HSE06 run on WS2 in P-6m2, hexagonal, (0001)-oriented surface, outermost layer S, subsurface W, from the bulk band edges finished: valence band maximum below the vacuum level = 5.73 eV; vs experimental value: WS2 (R3m): ionisation energy = 5.74 eV (film, 1 layer)
HSE06 run on Ca2ZrO4 in Pbam, orthorhombic, (111)-oriented surface, outermost layer 2 O, subsurface CaO, from the bulk band edges finished: valence band maximum below the vacuum level = 5.99 eV
r2SCAN run on Sr2YTaO6 in I4/m, tetragonal, (110)-oriented surface, outermost layer O, subsurface 2 Sr, from the bulk band edges finished: valence band maximum below the vacuum level = 4.81 eV
r2SCAN+U run on Cs2KMoF6 in Fm-3m, cubic, (111)-oriented surface, outermost layer half a plane of K, subsurface Cs, from the bulk band edges finished: valence band maximum below the vacuum level = 3.40 eV
r2SCAN run on La2Fe2S5 in Cmc21, (010) surface, ending in FeS2 over S, from the bulk band edges finished: valence band maximum below the vacuum level = 5.08 eV
r2SCAN+rVV10 run on Ba2Ge2Te5 in Pna21, orthorhombic, (010)-oriented surface, outermost layer Te, subsurface Ge, Te, Ba, Ba and Te, from the bulk band edges finished: valence band maximum below the vacuum level = 4.82 eV
r2SCAN+rVV10 run on TeO2 in C2/c, (010) surface, ending in Te over 2 O, from the bulk band edges finished: valence band maximum below the vacuum level = 5.36 eV
r2SCAN run on Sc7Cl12 in R3, rhombohedral, (10-10)-oriented surface, outermost layer Cl, subsurface Cl, Cl, Sc (out of ScCl), Cl, Sc, Cl, ScCl and Sc, from the bulk band edges finished: valence band maximum below the vacuum level = 4.33 eV